First-principles data

With PBE+D3(BJ), we obtain for W4Se7S in Cm a volume per atom of 20 Å³/atom.
With rigid-ion Morse (force field), we obtain for rock-salt CaO (at a pressure of 9 GPa) a volume per atom of 13 Å³/atom. In the lab, CaO (Fm-3m) at ambient pressure shows a volume of 13.97 Å³/atom (293 K, diffraction).
Calculations on TiSiC2 in P63mc with DFT-PBE yield an electron effective mass of 0.70 m_0.
Calculations on V2RhB2 in Pnnm with DFT-PBE yield a maximum local spin moment of 0.000 μB.
Calculations on tetragonal perovskite PbTiO3 with PBE0 yield a theoretical energy band gap of 3.9 eV.
Calculations on Co3Ni2Si10 in C2/m with DFT (LDA) yield a lowest ω_opt(Γ) (< 0 if imaginary) of 131.1 cm⁻¹.
With AM05, we obtain for BeCdO2 in P3m1 a volume per atom of 11 Å³/atom.
With DFT-PBEsol, we obtain for Mg2SiO4 in Fd-3m a structural energy difference relative to the Pnma form of 49.63 meV/atom.
With vdW-DF-C09, we obtain for 2H-WSe2 a lowest ω_opt(Γ) (< 0 if imaginary) of 29.01 cm⁻¹.
With SevenNet-0 (machine-learned potential), we obtain for TiHf2NbO8 in Pmmm ((100)-plane biaxial strain: +2.4%) an E_strained − E_unstrained of 12.07 meV/atom and an average in-plane stress (σ_xx + σ_yy)/2 (tensile > 0) of 6.492 GPa.
With DFT-r2SCAN, we obtain for Ag in Fm-3m a volume per atom of 17 Å³/atom. When it is measured, the volume is 17.06 Å³/atom (diffraction).
With DFT-PBE, we obtain for TiCrSb2 in P-3m1 a ⟨v_F⟩ of 2.318 10⁵ m/s and a maximum local spin moment of 2.418 μB.
With DFT-PBEsol, we obtain for AuCuSn8 in C222 ([100] axis strained by +2%, remaining dimensions unchanged) an E_strained − E_unstrained of 2.628 meV/atom and a uniaxial stress σ (positive in tension) of 1.871 GPa.
With GW (G0W0@LDA), we obtain for BiTeCl in P63mc (+2% biaxial (0001) strain at constant perpendicular cell length) a theoretical energy band gap of 1.6 eV. When BiTeCl (P63mc) is measured, the band gap is 0.77 eV (an absorption edge that doping may raise slightly, at 5 K, by infrared transmission, on thin flakes).
Calculations on WCrN in P4/nmm with DFT-PBE yield an enthalpy of formation of -0.1 eV atom⁻¹.
Calculations on ordered InAs0.75Sb0.25 in Cm (+1.6% uniaxial strain parallel to [100]) with PET-OMAD-S+D3(BJ) (machine-learned potential) yield a volume per atom of 29 Å³/atom.
Calculations on ZrPCl in P3m1 ((0001)-plane biaxial strain: -2.4%) with PBE+D3(BJ) yield a theoretical direct gap E_g,dir of 1.654 eV.
Calculations on Sb2Se in I41/amd with PET-OMAD-S (machine-learned potential) yield a VRH shear modulus G of 23.43 GPa, a polycrystalline Young's modulus (Hill) of 61.51 GPa, an elastic constant C11 of 68.60 GPa, an elastic constant C12 of 38.37 GPa, an elastic constant C13 of 47.08 GPa and an elastic constant C33 of 107.7 GPa.
With MACE-MPA-0 (machine-learned potential), we obtain for Cr3Fe3Ga2C2 in P-4m2 (remark: without LO-TO splitting) a maximum zone-center phonon frequency (no LO-TO splitting) of 550 cm⁻¹.
With vdW-DF-C09, we obtain for Al5ZnO8 in F-43m a density of states within about 0.4 eV of the Fermi energy of 0.088 states/eV per atom.
Calculations on rock-salt HfC in Fm-3m with MACE-MPA-0 (machine-learned potential) yield a volume per atom of 13 Å³/atom.
With DFT-r2SCAN, we obtain for rock-salt BaS in Fm-3m (at a pressure of 1 GPa) a lattice parameter along the a axis of 6.376 Å, a ρ of 4.340 g cm⁻³, a mean NN distance of 3.188 Å, a shortest S nearest-neighbour distance of 3.188 Å, a longest S–neighbour distance in the first coordination sphere of 3.188 Å and a relative volume change of -2.093 %. In the lab, BaS (cubic, Fm-3m) at ambient pressure shows a density of 4.25 g/cm³ (298 K). In the lab, BaS (rock salt, Fm-3m) at ambient pressure shows a = 6.39 Å.
Calculations on PtS2 in P-3m1 with r2SCAN+rVV10 (remark: doubtful: it relaxed to a cell whose proportions differ from the given one's by over 8%) yield a lowest ω_opt(Γ) (< 0 if imaginary) of 304.4 cm⁻¹.
Calculations on rhombohedral Al4C3 with PBE+D3 yield a harmonic mean of the directional hole effective masses of 0.786 m_0.
Calculations on MnVAsBi in P3m1 with DFT-PBEsol yield a ρ of 8.970 g cm⁻³, a mean NN distance of 2.548 Å, a lattice parameter along the a axis of 3.645 Å, a unit cell dimension c of 6.270 Å and a Bi-site bond length averaged over the 6 nearest neighbours of 2.777 Å.
Calculations on ZrNb5CN5 in P4mm with DFT-PBEsol yield an enthalpy of formation of -1.2 eV atom⁻¹.
With DFT-PBEsol, we obtain for ZrSiC2 in R3m (+1.6% uniaxial strain along [0001]) a theoretical energy band gap of 0.9 eV.
With DFT-PBEsol, we obtain for NbP in P63/mmc (remark: without LO-TO splitting) a maximum zone-center phonon frequency (no LO-TO splitting) of 396 cm⁻¹. In experiments on NbP (non-centrosymmetric body-centred tetragonal (NbAs type), I41md), the highest zone-centre phonon is 389.2 cm⁻¹ (single crystal, 300 K, polarized micro-Raman).
Calculations on PbH2 in Fm-3m with DFT (LDA) (remark: doubtful) yield a density of states within about 0.2 eV of the Fermi energy of 0.152 states/eV per atom.
With SevenNet-l3i5 (machine-learned potential), we obtain for half-Heusler VNiSb a bulk modulus of 124 GPa.
Calculations on ordered Hf0.5Zr0.5O2 in P21/m with DFT-r2SCAN (remark: doubtful: it includes the strain energy of another functional's geometry) yield an enthalpy of formation of -3.8 eV atom⁻¹.
With SCAN, we obtain for WP in P-6m2 a volume per atom of 14 Å³/atom. In the lab, WP (Pnma) shows a volume of 14.39 Å³/atom (diffraction).